According to DFT (r2SCAN), tetragonal WO<sub>3</sub> (No. 113) (under biaxial strain of +1.2% in the (001) plane) has a cell parameter a of 7.682 angstrom, a c-axis lattice parameter of 3.827 angstrom, a crystal density of 6.819 g/cc, a mean NN distance of 1.803 angstrom, a shortest bond length from O to its first coordination sphere of 1.803 angstrom and a first-shell O bond distance (max.) of 2.062 angstrom. When unstrained WO3 (P21/c) is measured, the density is 7.16 g/cm³ (crystalline, approximate).
According to DFT (LDA), tetragonal SnPb<sub>2</sub>Se<sub>2</sub>Te (No. 139) has a cell parameter a of 4.321 angstrom, a c-axis lattice parameter of 18.32 angstrom, a crystal density of 7.949 g/cc and a mean NN distance of 3.005 angstrom.
At the DFT (PBE) level, cubic Li<sub>8</sub>S<sub>3</sub>O (No. 221) shows a cell parameter a of 5.454 angstrom, a crystal density of 1.717 g/cc and a mean NN distance of 2.262 angstrom.
According to PBE+D3(BJ), WSSe (P3m1) (+0.8% biaxial strain in the (0001) plane) has a cell parameter a of 3.239 angstrom, a c-axis lattice parameter of 24.83 angstrom, a crystal density of 8.684 g/cc, a mean NN distance of 2.467 angstrom, a shortest bond length from S to its first coordination sphere of 2.418 angstrom and a first-shell S bond distance (max.) of 2.427 angstrom.
According to DFT (PBEsol), hexagonal TiCsBr<sub>3</sub> (No. 194) (under biaxial strain of +2% in the (0001) plane) has a cell parameter a of 7.845 angstrom, a c-axis lattice parameter of 5.796 angstrom, a crystal density of 4.521 g/cc, a mean NN distance of 2.854 angstrom, a shortest bond length from Br to its first coordination sphere of 2.638 angstrom and a first-shell Br bond distance (max.) of 2.638 angstrom. In the lab, unstrained TiCsBr3 (P63/mmc) shows a = 7.656, c = 6.357 Å (diffraction).
At the DFT (PBE) level, Dy$_{2}$NiAl$_{12}$ (P4/nbm, #125) shows a cell parameter a of 5.893 angstrom and a c-axis lattice parameter of 16.12 angstrom.
According to DFT (PBE), δ-MoN (No. 186) (+0.5% [0001] uniaxial strain) has a cell parameter a of 5.730 angstrom, a c-axis lattice parameter of 5.694 angstrom, a crystal density of 9.022 g/cc, a mean NN distance of 2.150 angstrom, a shortest bond length from Mo to its first coordination sphere of 2.135 angstrom and a first-shell Mo bond distance (max.) of 2.230 angstrom. Experiment gives unstrained MoN (hexagonal, N superlattice, P63mc) a = 5.725, c = 5.608 Å. Experiment gives unstrained MoN (phase not stated) a density of 9180 kg/m³.
According to DFT (PBE), thiospinel Ni<sub>2</sub>CoS<sub>4</sub> has a cell parameter a of 9.397 angstrom, a crystal density of 4.877 g/cc, a mean NN distance of 2.182 angstrom, a shortest bond length from Co to its first coordination sphere of 2.139 angstrom and a first-shell Co bond distance (max.) of 2.139 angstrom. When Ni2CoS4 (Fd-3m) is measured, a = 9.43 Å (siegenite, spinel type).
According to DFT (PBE), MgIn (P4/mmm) has a cell parameter a of 3.259 angstrom, a c-axis lattice parameter of 4.431 angstrom, a crystal density of 4.909 g/cc, a mean NN distance of 3.197 angstrom, a shortest bond length from Mg to its first coordination sphere of 3.197 angstrom and a first-shell Mg bond distance (max.) of 3.259 angstrom. Experimentally, it has a = 3.24, c = 4.38 Å (L1_0 (AuCu type)).
At the DFT (PBE) level, orthorhombic ordered Ga<sub>0.8</sub>Al<sub>0.2</sub>P (No. 44) shows a cell parameter a of 3.896 angstrom, a b lattice parameter of 19.46 angstrom, a c-axis lattice parameter of 5.501 angstrom, a crystal density of 3.669 g/cc, a mean NN distance of 2.381 angstrom and a shortest bond length from Al to its first coordination sphere of 2.379 angstrom.
At the PBE+D3(BJ) level, In2TeSe (R3m) shows a cell parameter a of 4.184 angstrom, a c-axis lattice parameter of 25.40 angstrom, a crystal density of 5.641 g/cc and a mean NN distance of 2.755 angstrom.
At the DFT (PBEsol) level, hexagonal ordered Ta<sub>0.5</sub>Nb<sub>0.5</sub>N (No. 174) (under biaxial strain of +1.5% in the (0001) plane) shows a cell parameter a of 5.261 angstrom, a c-axis lattice parameter of 5.745 angstrom, a crystal density of 10.92 g/cc, a mean NN distance of 2.090 angstrom, a shortest bond length from N to its first coordination sphere of 2.050 angstrom and a first-shell N bond distance (max.) of 2.176 angstrom.
According to DFT (PBEsol), monoclinic Ga<sub>2</sub>NP (No. 8) (+2% [100] uniaxial strain) has a cell parameter a of 18.55 angstrom, a b lattice parameter of 3.481 angstrom, a c-axis lattice parameter of 5.748 angstrom, a crystal density of 4.950 g/cc, a mean NN distance of 2.064 angstrom and a shortest bond length from P to its first coordination sphere of 2.280 angstrom.
At the DFT (PBEsol) level, orthorhombic AlIn<sub>2</sub>P<sub>2</sub>As (No. 44) (-2% [010] uniaxial strain) shows a cell parameter a of 4.117 angstrom, a b lattice parameter of 12.03 angstrom, a c-axis lattice parameter of 5.868 angstrom, a crystal density of 4.495 g/cc, a mean NN distance of 2.431 angstrom and a shortest bond length from As to its first coordination sphere of 2.470 angstrom.
At the DFT (PBE) level, monoclinic Al<sub>2</sub>GaN<sub>3</sub> (No. 6) (-0.5% [010] uniaxial strain) shows a cell parameter a of 5.455 angstrom, a b lattice parameter of 3.133 angstrom, a c-axis lattice parameter of 7.712 angstrom, a crystal density of 4.175 g/cc, a mean NN distance of 1.911 angstrom and a shortest bond length from N to its first coordination sphere of 1.898 angstrom.
At the DFT (PBEsol) level, M'-TaYO<sub>4</sub> (No. 13) (under biaxial strain of +2.4% in the (001) plane) shows a cell parameter a of 5.227 angstrom, a b lattice parameter of 5.552 angstrom, a c-axis lattice parameter of 5.205 angstrom, a crystal density of 7.391 g/cc, a mean NN distance of 1.985 angstrom and a shortest bond length from Y to its first coordination sphere of 2.257 angstrom. Measurements on TaYO4 (M' monoclinic, P2/c) find a density of 7.55 g/cm³ (lightly doped phosphor). Measurements on TaYO4 (P2/c) find a = 5.108 Å (powder XRD, on the paper's own axes).